Calculated properties

SevenNet-l3i5 (machine-learned potential) predicts that B$_8$CrMn in P2/m, #10 has a formation energy of -0.29 eV per atom.

DFT (PBEsol) gives Ag$_7$Au$_2$Sn$_3$ in Amm2, #38 a formation energy of 0.05 eV per atom.

r2SCAN meta-GGA predicts that C$_2$TiV in P$\bar{6}$m2, #187 has a formation energy of -0.66 eV per atom.

revPBE gives FePt2Ni in P-6m2 (remark: doubtful: it includes the strain energy of another functional's geometry) a formation energy of -0.08 eV per atom.

rev-vdW-DF2 predicts that NbPt$_2$Se$_6$ in P$\bar{3}$m1, #164 has a formation energy of -0.50 eV per atom.

DFT (PBEsol) gives AgCl$_2$K in P4/mmm, #123 a formation energy of -1.13 eV per atom.

rSCAN gives Mo$_2$NbTi in Fm$\bar{3}$m, #225 (remark: doubtful: it includes the strain energy of another functional's geometry) a formation energy of -0.09 eV per atom.

DFT (PBE) gives vacancy-ordered double perovskite Rb2SnBr6 in Fm-3m a formation energy of -1.31 eV per atom.

DFT-LDA gives AgIn$_2$Ni in C2/m, #12 (remark: doubtful: it includes the strain energy of another functional's geometry) a formation energy of -0.10 eV per atom.

DFT-LDA predicts that AlN$_3$Sc$_2$ in R3, #146 (remark: doubtful: it includes the strain energy of another functional's geometry) has a formation energy of -2.12 eV per atom.

MACE-MPA-0 (machine-learned potential) predicts that HfO$_3$Sr in Pnma, #62 has a formation energy of -3.56 eV per atom. In the lab, it shows a formation enthalpy of -1784 kJ/mol (298 K, Kubaschewski's thermochemical tables).

rev-vdW-DF2 gives GeZnO2 in Pmma a formation energy of -1.14 eV per atom.

DFT-LDA predicts that CoMnNi$_5$Pt in Pmmm, #47 (remark: doubtful: it includes the strain energy of another functional's geometry) has a formation energy of 0.01 eV per atom.

MACE-MPA-0 (machine-learned potential) gives O$_2$Si in Cm, #8 a formation energy of -2.97 eV per atom. Measurements on O2Si (low quartz, P3121) find a formation enthalpy of -910.86 kJ/mol, or -3.1468 eV/atom (298.15 K, fluorine combustion calorimetry).

SevenNet-0 (machine-learned potential) gives ordered Sn$_{0.5}$Si$_{1.5}$C$_3$ in R3m, #160 (remark: doubtful: it includes the strain energy of another functional's geometry) a formation energy of 0.85 eV per atom.

PET-OMat-S (machine-learned potential) gives ordered WSi$_{0.5}$Ge$_{1.5}$ in Cm, #8 a formation energy of 0.33 eV per atom.

DFT (PBE) gives Al$_3$CoNi$_2$ in P2/m, #10 a formation energy of -0.62 eV per atom.

r2SCAN meta-GGA gives AuTl3 in Pm-3n a formation energy of 0.06 eV per atom.

DFT (PBEsol) predicts that BiKO$_2$ in R$\bar{3}$m, #166 has a formation energy of -1.33 eV per atom.

DFT (PBEsol) gives Au$_3$Cu$_3$Sn$_2$ in R$\bar{3}$m, #166 (remark: doubtful: it includes the strain energy of another functional's geometry) a formation energy of 0.02 eV per atom.

DFT (PBEsol) gives ordered Cd$_{0.5}$Hg$_{0.25}$Zn$_{0.25}$S in P3m1, #156 (P3m1-ordered, unlike-pair fraction 30%) a formation energy of -0.53 eV per atom.

RPBE gives As$_2$NiSe$_6$ in P$\bar{3}$1m, #162 a formation energy of 0.15 eV per atom.

DFT-LDA predicts that K5AgTe3 in P-62m has a formation energy of -0.80 eV per atom.

PBE+U gives CoF$_7$MnNa$_2$ in Imma, #74 a formation energy of -2.76 eV per atom.

DFT-LDA predicts that a sheet of CuC2N2Se2 has a formation energy of 0.41 eV per atom.

r2SCAN meta-GGA gives FeSi2 in P4/mmm (remark: doubtful: it includes the strain energy of another functional's geometry) a formation energy of -0.18 eV per atom. When it is measured, the formation enthalpy is -77.8 kJ/mol, or -0.269 eV/atom (tetragonal).

revTPSS predicts that Se$_3$W in P4/nmm, #129 (remark: doubtful: it includes the strain energy of another functional's geometry) has a formation energy of 0.23 eV per atom.

MACE-MPA-0 (machine-learned potential) gives CNbSiTa in Pmm2, #25 a formation energy of -0.20 eV per atom.

DFT (PBEsol) predicts that AlAs$_6$Ga$_5$ in R3, #146 has a formation energy of -0.32 eV per atom.

DFT (PBEsol) gives Cl$_6$CsInLiRb in F$\bar{4}$3m, #216 a formation energy of -1.72 eV per atom.

PBE+D3(BJ) predicts that In6Ga2Te3Se5 in Pm has a formation energy of -0.38 eV per atom.

DFT (PBE) gives PdAl2Si2 in P-3m1 (remark: doubtful: it includes the strain energy of another functional's geometry) a formation energy of -0.05 eV per atom.